Calculated properties

MACE-MPA-0 (machine-learned potential) gives Ni2CuAl3 (Pm) a bulk modulus of 129 GPa.
PBE+D3(BJ) gives SnMoSe4 (P21/m, #11) (sheared by +4.5% between the [010] and [100] axes) a calculated band gap of 0.00 eV.
Stillinger-Weber (force field) gives ordered Hg0.375Zn0.625Se (Pm, #6) (ε_biax = +1% in the (001) plane) a volume of 24.9 Å³ per atom.
PBE+D3(BJ) gives ordered Ge0.75Si0.25O2 (P2/m, #10) (uniaxial strain ε = +1.6% along [001]) a calculated band gap of 1.80 eV.
DFT (PBE) gives monoclinic cobalt monogermanide (C2/m, #12) (ε_biax = +1.5% in the (001) plane) a density of states within about 0.2 eV of the Fermi level of 0.616 states/eV per atom, an energy relative to the unstrained cell of 5.180 meV/atom and a mean in-plane stress, positive in tension of 4.189 GPa.
PET-OMat-S (machine-learned potential) predicts that Ba2TiTaO6 (P4/mmm) has a volume of 13.7 Å³ per atom.
LAK gives α-cristobalite SiO2 (P41212) (remark: doubtful: it includes the strain energy of another functional's geometry) an energy relative to the P213 structure of -4.60 meV/atom.
PET-MAD-S 1.6 (machine-learned potential) predicts that HfTiIr2Si4 (Pm, #6) (remark: without LO-TO splitting) has a highest zone-center phonon of 479 cm⁻¹.
DFT (r2SCAN) predicts that Ba2PdO3 (Immm, #71) (ε_biax = -1.5% in the (001) plane) has a lattice constant a of 3.786 Å, a lattice constant b of 4.043 Å, a lattice constant c of 13.44 Å, a density of 6.928 g/cm³, a mean distance to the nearest neighbour of 2.262 Å and a shortest distance from Pd to its first shell of neighbours of 2.021 Å. Measurements on Ba2PdO3 (Immm) find a = 3.836, b = 4.08, c = 13.335 Å (diffraction, on the paper's own axes).
DFT (PBEsol) gives CuIn2Sn2 (C2/c, #15) (uniaxial strain ε = -1.5% along [010]) an energy relative to the unstrained cell of 2.257 meV/atom.
optB88-vdW gives SrCaPI (Pmm2, #25) (at a pressure of 3 GPa) a calculated smallest direct gap of 1.170 eV.
Stillinger-Weber (force field) gives Cd5ZnS5Se (P2) (+3% uniaxial strain along [001]) an energy relative to the unstrained cell of 5.804 meV/atom and a uniaxial stress, positive in tension of 2.546 GPa.
HSE06@PBE predicts that Ba3PbNb2O9 (P63/mmc, #194) has a calculated smallest direct gap of 4.090 eV.
DFT (PBE) predicts that ordered Na2S0.5Se0.5 (Amm2, #38) has a density of 2.536 g/cm³, a mean distance to the nearest neighbour of 2.891 Å, a lattice constant a of 6.734 Å, a lattice constant b of 4.805 Å, a lattice constant c of 8.217 Å and a mean distance from the Na site to its first shell of neighbours of 3.010 Å.
DFT (PBE) predicts that caesium lead fluoride (Amm2, #38) has a formation energy of -2.53 eV per atom.
GFN1-xTB (tight binding) gives InGaAl8P10 (Cm, #8) a volume of 22.0 Å³ per atom.
DFT (PBEsol) predicts that Yb2Ti2O7 (Fd-3m) (remark: doubtful) has a lattice constant a of 9.944 Å. In experiments on Yb2Ti2O7 (Fd-3m), a = 10.03 Å (pyrochlore).
DFT (PBE) gives CrZr3N4 (R-3m) a density of 7.040 g/cm³, a mean distance to the nearest neighbour of 2.223 Å, a lattice constant a of 3.208 Å, a lattice constant c of 30.30 Å and a mean distance from the Zr site to its 6 nearest neighbours of 2.278 Å.
AM05 gives L12 Fe3Pt (at a pressure of 3 GPa) a volume of 12.2 Å³ per atom. Experimentally, Fe3Pt (Pm-3m) at ambient pressure has a volume of 14.49 Å³/atom (diffraction).
r²SCAN+D3(BJ) predicts that In2Al2N3Sb (P3m1, #156) (ε_biax = -2% in the (0001) plane) has a volume of 15.8 Å³ per atom.
DFT (LDA) predicts that Ba2TiSnO6 (Amm2, #38) has a calculated band gap of 2.10 eV.
GLLB-SC predicts that half-Heusler TiPtGe has a calculated band gap of 1.42 eV.
PET-OMat-S (machine-learned potential) predicts that Ga4PAs2Sb (Pmm2, #25) has an elastic Debye temperature of 310.8 K.
DFT (r2SCAN) gives Cs4MgCo3F12 (Im-3m, #229) a magnetic moment of 0.45 μB per atom.